| Compound | Space group | lab value | Theory | Volume [Å³/atom] |
|---|---|---|---|---|
| TiVC | I-42d | - | GGA-PBEsol | 11.8 |
| Sr2ZnO3 | Cmc2_1 | - | HSE06 | 17.2 |
| Ca2Rh12Sb7 | P-6 | - | r²SCAN | 18.2 |
| HfCoGe2 | Pbam | - | GGA-PBEsol | 14.7 |
| SrCd15Zn8Se16S8 | P1 | - | HSEsol | 25.1 |
| LaSb3Se6 | P21/m | - | HSE06 | 30.1 |
| Zr8N7 | C2/m | - | r2SCAN+rVV10 | 12.8 |
| monoclinic AlNbO4 | C2/m | - | r2SCAN+rVV10 | 11.7 |
| Ti2ZnN | P63/mmc | - | GGA-PBEsol | 12.8 |
| MgP2N4 | I-4 | - | r2SCAN+rVV10 | 10.7 |
| alpha-B | - | volume = 7.32 Å³/atom (diffraction) | r2SCAN+rVV10 | 7.2 |
| CeTeO5 | C2/c | - | r²SCAN | 14.2 |
| Sc2NiGa8 | P4/mmm | - | r²SCAN | 16.3 |
| perovskite InCrO3 | - | - | r²SCAN | 10.5 |
| AuAsO4 | C2/c | - | r²SCAN | 15.3 |
| Rb2Mg2S3 | C2/m | - | r²SCAN | 27.7 |